DFT results

Ag5Cu [Pmmm] by DFT (r2SCAN) (remark: without LO-TO splitting) -> top zone-centre optical mode 172 1/cm
Cu₂ZnPbTe₄ [I-42m] by DFT (PBEsol) (remark: without LO-TO splitting) -> top zone-centre optical mode 193 1/cm
WNbS₂Se₂ [R3m] by r²SCAN+rVV10 (remark: without LO-TO splitting) -> top zone-centre optical mode 409 1/cm
Y2Ge2O7 [C2/m], +2% biaxial strain in the (001) plane, other dimensions held by PBEsol+SOC (remark: without LO-TO splitting) -> top zone-centre optical mode 899 1/cm
Ti₈Mo₂NiPt [I4/mmm], (100) in-plane biaxial strain of -0.75% by PET-OMAD-S (machine-learned potential) (remark: without LO-TO splitting) -> top zone-centre optical mode 288 1/cm
MgZnO₂ [P4/nmm], pressurized to 3 GPa by DFT (PBEsol) (remark: without LO-TO splitting) -> top zone-centre optical mode 576 1/cm
Ag₃PSe₄ [Pmn2₁] by PET-MAD-S 1.6 (machine-learned potential) (remark: without LO-TO splitting) -> top zone-centre optical mode 404 1/cm
Rb₂LiIrI₆ [P-3m1], pressurized to 4 GPa by PET-OMAD-S (machine-learned potential) (remark: without LO-TO splitting) -> top zone-centre optical mode 307 1/cm
Mg2CdHgTe4 [P3m1], +2% biaxial strain in the (0001) plane, other dimensions held by DFT (r2SCAN) (remark: without LO-TO splitting) -> top zone-centre optical mode 254 1/cm
Mg₂LuNbO₆ [R3] by SevenNet-0 (machine-learned potential) (remark: without LO-TO splitting) -> top zone-centre optical mode 719 1/cm
Lu2N [R-3m] by PET-OMat-S (machine-learned potential) (remark: without LO-TO splitting) -> top zone-centre optical mode 371 1/cm
rutile GeO2 [P42/mnm], -1% uniaxial strain along [110] by DFT (LDA) (remark: without LO-TO splitting) -> top zone-centre optical mode 854 1/cm; vs observed: unstrained GeO2 (rutile-type, P42/mnm): highest zone-centre phonon = 873 cm⁻¹ (300 K, micro-Raman spectroscopy)
TlMgAlI₂Br₄ [C2] by DFT (r2SCAN) (remark: without LO-TO splitting) -> top zone-centre optical mode 307 1/cm
Sr₃AsBr₃ [Pm-3m], at the lattice parameters of Sr₃SbBr₃ by DFT (r2SCAN) (remark: without LO-TO splitting) -> top zone-centre optical mode 125 1/cm
Zr₃NbAg₂ [P4/mmm] by MACE-MPA-0 (machine-learned potential) (remark: without LO-TO splitting) -> top zone-centre optical mode 180 1/cm
NiGa2Se4 [P-42m] by hybrid DFT (HSE06) (remark: doubtful: the run may have ended in a false, metastable or unconverged electronic or spin state; without LO-TO splitting) -> top zone-centre optical mode 312 1/cm
K₂AgAuTe₂ [P-6m2] by MACE-MPA-0 (machine-learned potential) (remark: without LO-TO splitting) -> top zone-centre optical mode 144 1/cm
NbRhCo₂ [P4/mmm] by SevenNet-l3i5 (machine-learned potential) (remark: without LO-TO splitting) -> top zone-centre optical mode 226 1/cm
TiPTe [Immm] by DFT (PBEsol) (remark: without LO-TO splitting) -> top zone-centre optical mode 338 1/cm
ScTi₅ [P-62m], at the lattice parameters of ScZr₅ by DFT (r2SCAN) (remark: without LO-TO splitting) -> top zone-centre optical mode 195 1/cm
K₃ZnF₆ [P-1], (001) in-plane biaxial strain of +1.5% by DFT (PBEsol) (remark: without LO-TO splitting) -> top zone-centre optical mode 437 1/cm
MgZn₅Te₆ [P3m1], (10-10) in-plane biaxial strain of +0.8% by DFT (PBEsol) (remark: without LO-TO splitting) -> top zone-centre optical mode 282 1/cm
magnesium boronitride [P4/mmm] by DFT (PBEsol) (remark: without LO-TO splitting) -> top zone-centre optical mode 1741 1/cm
Lu3RhNi2 [P4/mmm], on the lattice of Sc3RhNi2 by DFT (PBEsol) (remark: without LO-TO splitting) -> top zone-centre optical mode 187 1/cm